{"compound": "rhombohedral Ga1 N1", "space_group": "R3m, No. 160", "system": "pressurized to 5 GPa", "method": "AM05", "computed direct band gap [eV]": 2.037, "experiment": "Ga1 N1 (wurtzite, P63mc) at ambient pressure: band gap = 3.5 eV"}
{"compound": "monoclinic Na1 O3 Zr1", "space_group": "C2/m, No. 12", "method": "r²SCAN+D3(BJ)", "highest Gamma-point phonon wavenumber of the calculated cell [cm-1]": 954.7}
{"compound": "hexagonal B1 Nb2 Sb1", "space_group": "P63/mmc, No. 194", "method": "HISS", "DOS within ~0.2 eV of E_F [states/eV per atom]": 0.246}
{"compound": "BeCu2Cl4", "space_group": "I-42m", "method": "GGA-PBEsol", "minimum optical phonon frequency ω_min at the Γ point (imaginary modes negative) [cm-1]": 62.56}
{"compound": "orthorhombic Cd1 Mn1 Te2", "space_group": "Pmm2, No. 25", "system": "constrained to the CdZnTe2 lattice", "method": "HSE", "largest atomic spin magnetic moment [μ_B]": 4.645}
{"compound": "monoclinic Br3 Cs2 F6 Rb1", "space_group": "C2/m, No. 12", "method": "GGA-PBEsol", "average nearest-neighbor distance around Rb (CN = 6) [Å]": 2.826, "average nearest-neighbor distance around Cs (CN = 6) [Å]": 2.995}
{"compound": "Sc3ZnO", "space_group": "Pm-3m", "method": "GGA-PBEsol", "atomic volume [Å3/atom]": 16.0}
{"compound": "orthorhombic Ca1 Cs1 I3", "space_group": "Cmcm, No. 63", "system": "constrained to the CsPbI3 lattice", "method": "HSE", "computed band gap E_g [eV]": 4.61}
{"compound": "orthorhombic At1 Cl2 Li3", "space_group": "Imm2, No. 44", "system": "under biaxial strain of +2.4% in the (001) plane", "method": "GGA-PBEsol", "total (electronic + ionic) dielectric constant": 6.0}
{"compound": "trigonal Be5 Cd1 Te6", "space_group": "P31m, No. 157", "method": "GW (G0W0@PBEsol)", "computed band gap E_g [eV]": 2.80}
{"compound": "monoclinic Ga1 In1 S1 Se2", "space_group": "Cc, No. 9", "method": "r²SCAN+D4", "directionally averaged hole effective mass (harmonic mean) [m₀]": 0.519}
{"compound": "L10 NiFe", "space_group": "P4/mmm", "method": "LDA", "atomic volume [Å3/atom]": 10.3, "experiment": "volume = 11.49 Å³/atom (diffraction)"}
{"compound": "tetragonal ordered CdS0.5Se0.5", "space_group": "I41/amd, No. 141", "system": "under biaxial strain of +0.75% in the (001) plane", "method": "CHGNet 0.3.0 (machine-learned potential)", "minimum optical phonon frequency ω_min at the Γ point (imaginary modes negative) [cm-1]": -111.7}
{"compound": "rhombohedral Al3 As2 In1 P2", "space_group": "R3m, No. 160", "system": "under biaxial strain of +2% in the (0001) plane", "method": "PBEsol+D3(BJ)", "atomic volume [Å3/atom]": 22.9}
{"compound": "rhombohedral Fe1 Mn1 O3", "space_group": "R3, No. 146", "method": "GGA-PBEsol", "atomic volume [Å3/atom]": 9.5}
{"compound": "Ca2InCuP2", "space_group": "P-6m2", "system": "on the lattice of Ca2AuCuP2", "method": "vdW-DF2", "DOS within ~0.2 eV of E_F [states/eV per atom]": 0.495}